First-principles data

CdCl2-type NiCl2 [R-3m], at 1.5 GPa by GGA-PBEsol -> highest spin moment of any atom 1.447 μB [measured: NiCl2 (R-3m) at ambient pressure: ordered moment 2.11 μB (for Ni)]
ZrSnO4, two-dimensional crystal by AM05 -> CBM depth below vacuum 5.57 eV
TiMoS4 [P-6m2], -1% uniaxial strain along [1-100] by rev-vdW-DF2 -> ΔE vs. the undeformed cell 1.000 meV atom⁻¹, σ_uniaxial (tensile > 0) -1.631 GPa
Sr4ScNbSe8 [C2/m], P = 2 GPa by GGA-PBE -> unit-cell parameter a 16.26 Å, lattice parameter b 5.053 Å, c-axis length 10.06 Å, density ρ 4.736 g/cc, average nearest-neighbor distance 2.699 Å, minimum distance from Nb to its nearest neighbors 2.526 Å
SnGeCO [R3m] by GGA-PBEsol -> unit-cell parameter a 3.680 Å, c-axis length 14.94 Å, density ρ 6.239 g/cc, average nearest-neighbor distance 2.074 Å
hafnium(III) chloride [P6_3/mcm] by rev-vdW-DF2 -> formation energy per atom -1.86 eV per atom [measured: HfCl3 (phase not stated): formation enthalpy -778 kJ/mol]
TiCoAl2 [Fm-3m], P = 4.5 GPa by GGA-PBEsol -> density of states within about 0.2 eV of the Fermi energy 1.000 states/eV per atom, Fermi velocity averaged over the Fermi surface 1.872 10⁵ m/s, spin polarization around the Fermi energy 77.70 %
wurtzite SiGe [P63mc], -2% uniaxial strain along [1-100] by Tersoff (force field) -> softest optical mode frequency at q = 0 (negative if unstable) 126.8 cm^-1
Hf3Ta2WN6 [P-6], +1.2% strain applied along the [1-100] axis by GGA-PBE -> mean atomic volume 12.0 Å³ per atom
NaBiTi2O6 [R3], +0.8% uniaxial strain along [0001] by GGA-PBEsol (remark: without LO-TO splitting) -> maximum zone-center phonon frequency (no LO-TO splitting) 798 cm^-1
ordered HfSn0.5Ge0.5O4 [Cmmm], biaxially strained by +1% in the (001) plane by MACE-MPA-0 (machine-learned potential) -> ΔE vs. the undeformed cell 2.247 meV atom⁻¹, mean in-plane stress σ_∥ (positive = tensile) 2.981 GPa
IrPtCu [P3m1] by GGA-PBE -> mean atomic volume 14.2 Å³ per atom